With BLYP, we obtain for antifluorite Li$_{2}$Te (Fm$\bar{3}$m) a cell length a of 6.608 angstrom. When Li2Te (Fm-3m) is measured, a = 6.504 Å (antifluorite).
Calculations on tetragonal VEuO$_{4}$ (I4$_{1}$/amd) with HSE06+D3 yield a volume per atom of 13.6 Å³/atom.
With BLYP, we obtain for MnB$_{4}$ (P2$_{1}$/c) a cell length a of 5.535 angstrom, a b lattice parameter of 5.359 angstrom, a unit-cell edge length c of 5.562 angstrom and a β of 115.20 °. When MnB4 (P21/c) is measured, a = 5.896, b = 5.367, c = 5.503 Å (monoclinic, P2_1/c setting, powder XRD, on the paper's own axes).
Calculations on cubic In$_{2}$O$_{3}$ with rev-vdW-DF2 yield a C$_{33}$ of 228 GPa, a C$_{44}$ of 58.0 GPa and a C$_{66}$ of 58.0 GPa.
Calculations on hcp Dy (P6$_{3}$/mmc) with BLYP (remark: 4f moments left out) yield a net magnetic moment μ of 0.00 Bohr magnetons per atom. Experiment gives it a saturation moment per atom of 10.33 μB (low-temperature saturation magnetization).
With HSE06+D3, we obtain for monoclinic B$_{2}$S$_{3}$ (P2$_{1}$/c) a calculated direct band gap of 3.20 eV.
With HSEsol, we obtain for KAg11V4O16 (Pbca) a cell length a of 10.325 angstrom, a b lattice parameter of 16.640 angstrom and a unit-cell edge length c of 10.562 angstrom.
Calculations on YTe$_{3}$ (Cmcm) with r2SCANh yield a Debye temperature of 190 K. Experimentally, it has a Debye temperature of 184 K (in the charge-density-wave state, from the low-temperature heat capacity, on a single crystal).
With PBEsol+DMFT at 600 K with a fixed double counting, paramagnetic, we obtain for OsTe$_{2}$ (Pa$\bar{3}$) (geometry optimized with r2SCAN) a calculated energy band gap of 0.00 eV.
Calculations on CuGd$_{2}$O$_{4}$ (I4/mmm) with PBE0 yield a volume per atom of 12.8 Å³/atom. When it is measured, the volume is 12.85 Å³/atom (diffraction).
Calculations on weissbergite (TlSbS$_{2}$) (P$\bar{1}$) (lattice parameters and atomic positions from r2SCAN+rVV10) with G0W0@r2SCAN, plus r2SCAN's shift by spin-orbit coupling yield a calculated energy band gap of 2.11 eV. In the lab, it shows a band gap of 1.67 eV (direct).
With BEEF-vdW, we obtain for B1 AgF a cell length a of 5.101 angstrom. Experiment gives it a = 4.93 Å (NaCl type).